DFT results

compound; space group; case; method; remark; result; lab value
ordered Sn0.5Ge0.5Se0.5Te0.5; Pm; neutral antisite germanium on the tin sublattice (Ge_Sn) (next to 2 Se and 1 Te), simulation box of 32 atoms; r2SCAN; -; "theoretical largest eigenvalue gap in the neighborhood of the Fermi level 0.645 eV; theoretical occupied-unoccupied gap 0.645 eV"; -
thallium hexafluorosilicate (Tl2SiF6); Fm-3m; neutral fluorine vacancy (V_F), simulation box of 36 atoms; r2SCAN+rVV10; -; "theoretical largest eigenvalue gap in the neighborhood of the Fermi level 3.498 eV; theoretical occupied-unoccupied gap 0.778 eV"; -
Li5TaO5; C2/m; -; HSE06; -; "theoretical largest eigenvalue gap in the neighborhood of the Fermi level 5.238 eV; theoretical occupied-unoccupied gap 5.238 eV"; -
CdHgZnTe3; P3m1; neutral antisite cadmium on the zinc sublattice (Cd_Zn), -2.4% biaxial epitaxial strain on (0001) (ordered-phase indexing), 24-atom simulation cell; HSE06@PBE; -; "theoretical largest eigenvalue gap in the neighborhood of the Fermi level 0.941 eV; theoretical occupied-unoccupied gap 0.941 eV"; -
InCu7O4; C2/m; neutral oxygen vacancy (V_O) (3-fold site), simulation box of 24 atoms; AM05; doubtful: the k-points may have missed a band edge, or a crossing of bands; "theoretical largest eigenvalue gap in the neighborhood of the Fermi level 0.324 eV; theoretical occupied-unoccupied gap 0.324 eV"; -
Sr2ZrSnO6; I4/m; nitrogen atom occupying an oxygen lattice site (N_O) (6-fold site), N doping level: 8.33%; mBJ; -; theoretical largest eigenvalue gap in the neighborhood of the Fermi level 3.134 eV; -
zinc-blende Si0.5Ge0.5; -; gallium atom occupying a silicon lattice site (Ga_Si), substituted fraction x = 1/16; r2SCAN+rVV10; -; "theoretical largest eigenvalue gap in the neighborhood of the Fermi level 0.716 eV; theoretical occupied-unoccupied gap 0.000 eV"; Si0.5Ge0.5 (alloy, amorphous): optical gap = 1.43 eV (film, hydrogenated a-Si,Ge:H, about 50 at.% Ge, magnetron sputtered, Tauc plot)
Cd3ZnS3Se; R3m; neutral Se-on-S antisite, 32-atom cell; r2SCAN; -; "theoretical largest eigenvalue gap in the neighborhood of the Fermi level 1.503 eV; theoretical occupied-unoccupied gap 1.503 eV"; -
GaAl2N3; Cm; neutral antisite aluminum on the gallium sublattice (Al_Ga) (site 1 of 2), simulation box of 36 atoms; PBEsol; -; "theoretical largest eigenvalue gap in the neighborhood of the Fermi level 3.247 eV; theoretical occupied-unoccupied gap 3.247 eV"; GaAl2N3 (alloy, P63mc): band gap = 4.87 eV (film, optical transmittance and reflectance)
CaPbB4C4; I422; -; HSEsol; -; "theoretical largest eigenvalue gap in the neighborhood of the Fermi level 0.767 eV; theoretical occupied-unoccupied gap 0.767 eV"; -
ordered Zn0.5Cd0.5Te; R3m; neutral tellurium vacancy (V_Te) (next to 1 Cd and 3 Zn), simulation box of 28 atoms; PBE; -; "theoretical largest eigenvalue gap in the neighborhood of the Fermi level 1.153 eV; theoretical occupied-unoccupied gap 1.153 eV"; -
Zn3SeTe2; Cmc21; neutral antisite tellurium on the selenium sublattice (Te_Se), simulation box of 24 atoms; PBE; -; "theoretical largest eigenvalue gap in the neighborhood of the Fermi level 0.999 eV; theoretical occupied-unoccupied gap 0.999 eV"; -
Sr2TlAsI2; P-6m2; (0001) biaxial strain ε_∥ = +0.75%, ordered-cell indexing; HSE06; -; "theoretical largest eigenvalue gap in the neighborhood of the Fermi level 0.768 eV; theoretical occupied-unoccupied gap 0.768 eV"; -
Hf4Ti2SiGeO16; P-4m2; neutral Ti-on-Hf antisite (site 1 of 3), 24-atom cell; LDA; -; "theoretical largest eigenvalue gap in the neighborhood of the Fermi level 2.422 eV; theoretical occupied-unoccupied gap 2.422 eV"; -
lithium hexafluorophosphate (LiPF6); R-3; (0001) biaxial strain ε_∥ = +3%, ordered-cell indexing; HSE06@PBE; -; "theoretical largest eigenvalue gap in the neighborhood of the Fermi level 9.893 eV; theoretical occupied-unoccupied gap 9.893 eV"; -
HfZrGe2O8; I-4; neutral Ge vacancy (site 1 of 2), 24-atom cell; PBE; -; "theoretical largest eigenvalue gap in the neighborhood of the Fermi level 3.281 eV; theoretical occupied-unoccupied gap 0.324 eV"; -